Computed values

| formula | space group | system | method | remark | volume [Å³ per atom] | experiment |
|---|---|---|---|---|---|---|
| HfTi₂Te₆ | P-31m | -1% biaxial strain in the (0001) plane | r²SCAN+rVV10 | - | 28.1 | - |
| ordered Ge₀.₅Si₄.₅C | Pmm2 | +1.6% uniaxial strain along [100] | r2SCAN meta-GGA | - | 16.7 | - |
| Ag3AsS2Te2 | C2 | - | r2SCAN meta-GGA | - | 25.7 | - |
| V4NiGaC2 | P-6m2 | - | HSE12s | - | 10.9 | - |
| ordered In₀.₅Ga₀.₅P₀.₅As₀.₅ | P3m1 | - | DFT (PBEsol) | - | 24.0 | - |
| ordered MgS₀.₂Se₀.₈ | R3m | - | SevenNet-l3i5+D3(BJ) (machine-learned potential) | - | 25.1 | - |
| ordered BeS₀.₅Se₀.₅ | P-4m2 | - | DFT-LDA | - | 15.0 | - |
| Sc4AsS3 | I4/mmm | - | HSE06 hybrid DFT | - | 18.2 | - |
| CsVTe2 | C2/c | - | optPBE-vdW | - | 40.6 | - |
| Cd3Se2Te | I-4m2 | - | vdW-DF-C09 | - | 30.5 | - |
| BaSrAuGe | R3m | - | r2SCAN meta-GGA | - | 38.4 | - |
| Co₂NiMgN | P4/mmm | - | HSE06 hybrid DFT | doubtful: the cell isn't fully relaxed | 11.0 | - |
| Fe₆ZnSi | P4/mmm | - | rMS-RPBEl | - | 11.6 | - |
| ordered GaP₀.₅As₀.₂₅Sb₀.₂₅ | P3m1 | - | DFT-LDA | - | 22.5 | - |
| MgGe₄Se₅ | C2/m | - | DFT (PBEsol) | - | 21.4 | - |
| SrCuSeF | P4/nmm | +2% uniaxial strain along [110] | HISS | - | 18.4 | unstrained SrCuSeF (P4/nmm): volume 18.25 Å³/atom (diffraction) |